First-principles data

With PBEsol+DMFT, we obtain for NiZnAs (P4/nmm) a largest persistent d-electron local moment in the paramagnet of 0.059 μB, a largest instantaneous d-shell magnetic moment of 0.950 μB and a quasiparticle mass enhancement of 1.205.
Calculations on CuZn3Hg2Mg2S8 (Pm, No. 6) with PET-OMAD-S (machine-learned potential) yield a volume of 21 A^3/atom.
With HSE, we obtain for rhombohedral TaBiBa2O6 (at a pressure of 6 GPa) a theoretical minimum direct band gap of 3.501 eV and a 50th-percentile optical transition energy of 8.903 eV. Experimentally, TaBiBa2O6 (R-3) has a band gap of 3.2 eV (film, 40 nm, optical absorption).
Calculations on CuSc3 (Cmcm, No. 63) with PET-OMat-S (machine-learned potential) yield a formation energy of -0.1 eV per atom.
Calculations on CoSCl (C2/m, No. 12) with HSE (remark: doubtful: it includes the strain energy of another functional's geometry) yield a formation energy of -0.7 eV per atom.
With PET-MAD-S 1.6 (machine-learned potential), we obtain for Sn4ZnAlIn4Mg2 (I222, No. 23) a volume of 25 A^3/atom.
Calculations on phenacite-type Ge3N4 ((11-20) biaxial strain, ε_∥ = +3%, ε_⊥ = 0) with GGA-PBEsol yield a theoretical VBM–CBM gap of 1.5 eV.
Calculations on Lu2AsO2 (I4/mmm, No. 139) with GGA-PBEsol yield a lowest q = 0 optical phonon frequency ν_opt (minus sign if imaginary) of 62.51 cm⁻¹.